B2GdRu3 (space group P6/mmm) | DFT (r2SCAN) | average volume per atom: 13.2 A^3/atom [experimental value: volume 13.17 Å³/atom (diffraction)]
Ba2Pd2Sn (space group Immm) | hybrid DFT (HSE06) | computed band gap: 0.00 eV
CGaTi3 (space group C2/m) | DFT (r2SCAN) | Ti 3d partial density of states at the Fermi level per eV per Ti atom: 0.96 | Ga 4s partial density of states at the Fermi level per eV per Ga atom: 0.010 | Ga 4p partial density of states at the Fermi level per eV per Ga atom: 0.17 | C 2p partial density of states at the Fermi level per eV per C atom: 0.068
MnRuSi2 (space group P4/mmm) | DFT (r2SCAN) | Mn 3d partial density of states at the Fermi level per eV per Mn atom: 0.98 | Ru 4d partial density of states at the Fermi level per eV per Ru atom: 0.33 | Si 3p partial density of states at the Fermi level per eV per Si atom: 0.083
BrHSr (space group P4/nmm) | r²SCAN shifted to the HSE06 gap | refractive index extrapolated to infinite wavelength: 1.89 | electronic dielectric constant: 3.57 | real refractive index (589 nm): 1.93 | optical birefringence (λ → ∞): 0.000 | birefringence at 589 nm: 0.004 | reciprocal dispersive power: 30
InYZn2 (space group Pmma) | DFT (r2SCAN) | unscreened plasma energy of the conduction electrons: 3.72 eV | minimum unscreened plasma energy over polarizations: 3.37 eV | ħω of the lowest plasmon: 12.68 eV | −ε1/ε2 at 633 nm: 0.10 | solar absorptivity of the opaque material: 38 % | T_vis of a 10 nm film: 17 %
C13H7CdNO5 (space group P-1) | r²SCAN+rVV10 shifted to the HSE06 gap | direct absorption onset at α = 1 μm⁻¹: 4.00 eV | computed absorption onset relative to the band gap: 0.03 eV | direct absorption onset at α = 10 μm⁻¹: 4.06 eV | direct absorption coefficient at 589 nm: 0.00 per μm | theoretical maximum power conversion efficiency of a 0.5 μm thick solar cell from direct absorption: 0.0 %
Nb6MoSn (space group Pm-3) | DFT (r2SCAN) | mean atoms-in-molecules (AIM) charge on Nb: 0.33 e | mean atoms-in-molecules (AIM) charge on Mo: -0.90 e | mean atoms-in-molecules (AIM) charge on Sn: -1.06 e
BaF8In2Zr (space group P2/m) | DFT (r2SCAN) | electron effective mass me* along the a direction: 0.39 m0 | electron effective mass along b: 1.1 m0 | effective mass of electrons along the ab-plane normal: 1.3 m0
DyGa2Ni (space group Cmcm) | DFT (r2SCAN) | Dy 5d orbital occupancy per atom: 2.2 | centroid of the occupied Dy 5d PDOS (EF = 0): -2.52 eV | Ni 3d orbital occupancy per atom: 8.8 | centroid of the occupied Ni 3d PDOS (EF = 0): -1.99 eV | Ga 4s orbital occupancy per atom: 1.1 | centroid of the occupied Ga 4s PDOS (EF = 0): -6.65 eV
CaY2Zn2 (space group P4/mbm) | DFT (r2SCAN) | 450 nm reflectance: 51 % | 550 nm reflectance: 55 % | 633 nm reflectance: 60 % | 650 nm reflectance: 62 %
PtAu3Ga2 (space group Cmc21) | DFT (r2SCAN) | plasma frequency: 5.01 eV | rms Fermi velocity ⟨v_F²⟩^(1/2): 7.84 ×10⁵ m/s | resistivity–mean free path product (ρλ): 16.3 ×10⁻¹⁶ Ω m² | lowest plasma frequency ωp: 4.62 eV | plasma frequency along the direction where it is highest: 5.38 eV | ρλ along the most favorable axis: 14.6 ×10⁻¹⁶ Ω m²
NiSbSn (space group Pmn21) | DFT (r2SCAN) | Vzz at the Sb nucleus: -12.8 ×10²¹ V/m² | quadrupole asymmetry parameter for antimony: 0.36 | magnitude of the Sb quadrupole coupling constant: 168 MHz | highest nuclear quadrupole resonance frequency of antimony: 49.3 MHz
ZrV2Mn3 (space group P4/mmm) | DFT (r2SCAN) | maximum ρλ over the transport axes: 33.7 ×10⁻¹⁶ Ω m² | current spin polarisation P: 26 %
Ca2Cu3Mg2 (space group C2/m) | DFT (r2SCAN) | average volume per atom: 21.8 A^3/atom
InRh3Zr2 (space group P-3m1) | DFT (r2SCAN) | formation energy from the elements: -0.81 eV atom⁻¹